Simulation summary

crystal & symmetry & case & observed & functional & remark & magnetic moment [μB per atom] \\
\hline
IrCo2Al & P4/mmm & (110) surface, 5.5 Å film & - & r2SCAN+rVV10 & - & 1.07 \\
Tl2ReCl6 & Fm-3m & (111) surface, 22.5 Å film & - & r2SCAN & not the ground state & 0.33 \\
hafnium silicide (Hf$_{3}$Si) & - & slab model of the (111) surface, approximately 7 Å thick, with Ti on the outermost Hf sites & - & PBEsol & - & 0.15 \\
silver manganese chromium sulfide (Ag$_{2}$MnCr$_{2}$S$_{6}$) & C2/m, #12 & (010) slab, film thickness 15.4 Å & - & r2SCAN & - & 0.82 \\
MgFeRhPt & F-43m & - & - & PBEsol & - & 1.04 \\
Mg$_{3}$VRh$_{4}$ intermetallic & P4/mmm, #123 & (110) slab, film thickness 10.8 Å & - & r2SCAN & - & 0.08 \\
MnPd$_{3}$Al$_{4}$ intermetallic & P4/mmm, #123 & (110) slab, film thickness 8.4 Å & - & PBEsol & - & 0.34 \\
FeCo$_{5}$ intermetallic & P$\bar{6}$2m, #189 & (10$\bar{1}$0) slab, film thickness 3.7 Å & - & r2SCAN & - & 2.08 \\
MnCoGa & I4mm & (110) surface, 8.3 Å film & - & r2SCAN & - & 1.67 \\
MnCoPtGa intermetallic & F$\bar{4}$3m, #216 & - & - & HSEsol & - & 1.33 \\
manganese palladium sulfide (MnPdS$_{2}$) & R$\bar{3}$m, #166 & (11$\bar{2}$0) slab, film thickness 9.3 Å & - & vdW-DF2 & - & 0.75 \\
titanium manganese oxide (TiMn$_{2}$O$_{6}$) & P$\bar{3}$1m, #162 & (10$\bar{1}$0) slab, film thickness 16.5 Å & - & GAM & not the ground state & 0.67 \\
MnFe2Ge & F-43m & (110) surface, 7.9 Å film & - & LDA & - & 1.44 \\
rubidium chromium iodide (RbCrI$_{3}$) & C2/m, #12 & - & - & r2SCAN+rVV10 & - & 0.80 \\
Ba2FeSe & P21/m & - & - & HSE06 & - & 0.59 \\
MnTl$_{2}$GeCl$_{6}$ & R$\bar{3}$, #148 & (10$\bar{1}$0) slab, film thickness 8.3 Å & - & HISS & not the ground state & 0.50 \\
beta-iron monoboride & - & - & saturation moment per atom = 0.549 μB (powder, magnetometry) & PBEsol & - & 0.56 \\
tungsten chromium boride (WCrB$_{2}$) & I4$_{1}$md, #109 & (100) slab, film thickness 4.5 Å & - & PBEsol & - & 0.13 \\
strontium cobalt nickel phosphide (SrCoNiP$_{2}$) & I$\bar{4}$m2, #119 & (100) slab, film thickness 7.6 Å & - & LDA & - & 0.00 \\
Fe2Ge & I4/mmm & (101) surface, 11.3 Å film & - & PBEsol & - & 1.50 \\
PrLiIn$_{5}$ intermetallic & P4/mmm, #123 & - & - & HSE06 & - & 0.29 \\
UPS & P4/nmm, #129 & (100) slab, film thickness 7.4 Å & - & PBEsol+SOC & - & 0.48 \\
Pd$_{3}$Ni$_{7}$ intermetallic & C2/m, #12 & (100) slab, film thickness 12.7 Å & - & HSE06 & - & 0.75 \\
PuOs2Si2 & I4/mmm & (100) surface, 6.1 Å film & - & LDA & - & 1.05 \\